Computed values

Task: estimate the SevenNet-0 (machine-learned potential) result for VNbMoP3 [R3] (+0.8% biaxial strain in the (0001) plane).
Answer: energy relative to the unstrained cell 1.006 meV/atom and mean in-plane stress, positive in tension 1.338 GPa

Q: What does DFT (LDA) give for Cs4HgP2 [R-3m]?
A: The volume is 40.7 Å³/atom.

Task: estimate the HISS result for CaThF$_6$ [Fm$\bar{3}$m].
Answer: bulk modulus 54 GPa

Task: estimate the MACE-MPA-0 (machine-learned potential) result for AuCd-type MoPt.
Answer: volume 15.2 Å³/atom

Task: estimate the WC result for ZrSiC$_2$ [P3m1] (biaxial ε$_∥$ = +1.2%, (0001) plane).
Answer: calculated band gap 0.90 eV

Q: What does DFT-r2SCAN give for spinel CdIn2O4 [Fd-3m] (-0.5% uniaxial strain along [001])?
A: The lowest optical phonon at the zone centre (negative if imaginary) is 85.50 cm⁻¹.

Q: What does CHGNet 0.3.0 (machine-learned potential) give for SrLu2S2H4 [I4/mmm] (+0.5% uniaxial strain along [100])?
A: The volume is 14.6 Å³/atom.

Q: What does SevenNet-0 (machine-learned potential) give for magnesium nitride [P6$_3$/mmc]?
A: The lowest optical phonon at the zone centre (negative if imaginary) is 125.3 cm⁻¹.

Q: What does DFT-HSE06 give for Ge$_5$SSe$_3$Te [I4mm]?
A: The calculated smallest direct gap is 0.654 eV and the hole mass (harmonic mean over directions) is 0.118 m_e.

Q: What does QSGW give for CaBi2HfO6 [R3]?
A: The calculated band gap is 5.34 eV.

Task: estimate the DFT-r2SCAN result for ordered W$_{0.5}$Mo$_{0.5}$ [P4$_2$/mmc].
Answer: resistivity at 300 K 16.7 μΩ cm

When MgTe2 (Pa-3) is measured, the volume is 28.89 Å³/atom (diffraction).
Task: estimate the DFT-PBEsol result for pyrite-type MgTe2 [Pa-3].
Answer: volume 28.6 Å³/atom

Q: What does AM05 give for Al$_6$WO$_{12}$ [R$\bar{3}$] (remark: doubtful)?
A: The hole mass (harmonic mean over directions) is 0.995 m_e.

Task: estimate the DFT-r2SCAN result for Mo$_4$N$_3$ [I4/mmm].
Answer: density 9.221 g/cm³, mean distance to the nearest neighbour 2.122 Å, lattice constant a 4.261 Å, lattice constant c 8.447 Å and mean distance from the Mo site to its first shell of neighbours 2.146 Å

Q: What does DFT-HSE06 give for Ca$_3$BeN$_2$O [P4/mmm]?
A: The calculated smallest direct gap is 2.335 eV.

Experimentally, unstrained SnS (Pnma) has a volume of 24.54 Å³/atom (diffraction).
Q: What does HISS give for herzenbergite (tin(II) sulfide) (biaxial ε$_∥$ = -3%, (001) plane)?
A: The volume is 24.8 Å³/atom.

Task: estimate the DFT-HSE06 result for Ca3ZnAl3Ge2 [P-62m].
Answer: density of states within about 0.2 eV of the Fermi level 0.266 states/eV per atom

Task: estimate the WC result for Ru$_7$Pt [P$\bar{6}$m2].
Answer: density of states within about 0.2 eV of the Fermi level 0.856 states/eV per atom

Task: estimate the DFT-PBEsol result for Cd2STe [P-4m2] (+1.2% uniaxial strain along [100]).
Answer: energy relative to the unstrained cell 0.552 meV/atom and uniaxial stress, positive in tension 0.538 GPa

Q: What does SOGGA give for AgHg2ScSe4 [I-42m]?
A: The hole mass (harmonic mean over directions) is 1.441 m_e.

Q: What does BEEF-vdW give for CsRhTe$_2$ [R$\bar{3}$m]?
A: The formation energy is -0.58 eV/atom.

Task: estimate the DFT-PBEsol result for Cd$_6$S$_5$Se [P31m] (remark: without LO-TO splitting).
Answer: highest zone-center phonon 291 cm-1

Measurements on SiSe2 (Ibam) find a volume of 28.25 Å³/atom (diffraction).
Task: estimate the HSE06+D3(BJ) result for silicon diselenide [P$\bar{3}$m1].
Answer: volume 20.1 Å³/atom

Q: What does DFT-PBEsol give for HfRu$_2$Sb [P4/mmm]?
A: The formation energy is -0.44 eV/atom.

Q: What does HSE12 give for Cu2Sb-type manganese aluminum germanide [P4/nmm] (biaxial ε$_∥$ = -2%, (110) plane) (remark: doubtful)?
A: The energy relative to the unstrained cell is 8.182 meV/atom and the mean in-plane stress, positive in tension is -3.866 GPa.

Task: estimate the DFT-HSE06 result for KNaAg$_2$C$_4$N$_4$ [P2/m].
Answer: volume 21.8 Å³/atom

Task: estimate the PET-MAD-S 1.6 (machine-learned potential) result for MgCu$_2$S$_2$Se [I$\bar{4}$m2].
Answer: elastic constant C44 21.71 GPa, Poisson's ratio (Hill average) 0.388, longitudinal speed of sound in a polycrystal 4.823 km/s, transverse speed of sound in a polycrystal 2.066 km/s and elastic Debye temperature 256.2 K

Task: estimate the PET-OMat-S (machine-learned potential) result for Ga$_7$P$_4$Sb$_3$ [R3m].
Answer: formation energy -0.22 eV/atom

Task: estimate the AM05 result for CrGe$_2$ [P6$_2$22] (lattice fixed to that of CrSi$_2$).
Answer: calculated smallest direct gap 0.408 eV

Task: estimate the DFT-PBEsol result for Cd4HgS4Te [Imm2] (-1% biaxial strain in the (001) plane) (remark: without LO-TO splitting).
Answer: highest zone-center phonon 276 cm-1

Task: estimate the DFT-PBEsol result for Ti4PdInC2 [P-6m2].
Answer: elastic constant C33 282.1 GPa, elastic constant C44 51.45 GPa, Poisson's ratio (Hill average) 0.294, longitudinal speed of sound in a polycrystal 6.282 km/s, transverse speed of sound in a polycrystal 3.393 km/s and elastic Debye temperature 471.1 K

Q: What does OFR2 give for LuWF6 [Fm-3m]?
A: The density of states within about 0.2 eV of the Fermi level is 1.682 states/eV per atom.